First-principles data

crystal	symmetry	system	method	remark	result	expt.
Ag2Co3Cu	C2/m, monoclinic	-	SevenNet-0 (machine-learned potential)	doubtful: it relaxed to a cell whose proportions differ from the given one's by over 8%	arithmetic mean of the Voigt and Reuss shear moduli 33.78 GPa; Young's modulus E in the Hill approximation 93.53 GPa; νH 0.385; aggregate compressional wave velocity VP 4.361 km/s; speed of sound (shear waves, polycrystal) 1.889 km/s; Debye temperature from elastic wave velocities 267.9 K	-
SnS	Imm2	-1% uniaxial strain along [001]	vdW-DF3-opt1	-	V/N 24.2 Å^3/atom	unstrained SnS (Pnma): volume = 24.19 Å³/atom (diffraction)
STeY	Cm, monoclinic	-	HSE06	-	theoretical E_gap 1.87 eV	-
Cd5Hg2Se7	R3m	-	HSE06	-	V/N 29.2 Å^3/atom	-
AlInO3	R3c, rhombohedral	-	r2SCAN	-	hole effective mass (harmonic mean over directions) 2.754 m₀	-
Ag2AuSn4	C2/m, monoclinic	-	HSE06	-	DOS near EF (about ±0.2 eV) 0.332 states/eV per atom	-
Ga2Ru3V3	R3m, rhombohedral	-	LDA	doubtful: the average over energy may be far from the value at the Fermi level itself, and can even change the other way	DOS near EF (about ±0.2 eV) 0.686 states/eV per atom	-
Ag6MgTa	P4/mmm, tetragonal	-	BLYP	-	V/N 19.2 Å^3/atom	-
Nb4Ru6Ta3	R-3m, rhombohedral	-	r2SCAN	-	calculated density 11.99 g/cc; mean nearest-neighbor separation 2.621 angstrom; lattice parameter a 5.279 angstrom; cell parameter along the c axis 26.17 angstrom; avg. NN distance at the Ru site (12 neighbors) 2.787 angstrom	-
CdLi2SiTe4	P1, triclinic	-	SevenNet-0 (machine-learned potential)	-	wavenumber of the lowest-lying optical phonon at the Brillouin zone centre (negative if imaginary) 28.96 cm^-1	-
Ca2GaTe4	P21/m, monoclinic	lattice fixed to that of Ba2GaTe4	r2SCAN	-	DOS near EF (about ±0.4 eV) 0.090 states/eV per atom	-
C8NbSi3W4	P3m1, trigonal	-	r2SCAN	-	DOS near EF (about ±0.4 eV) 0.439 states/eV per atom	-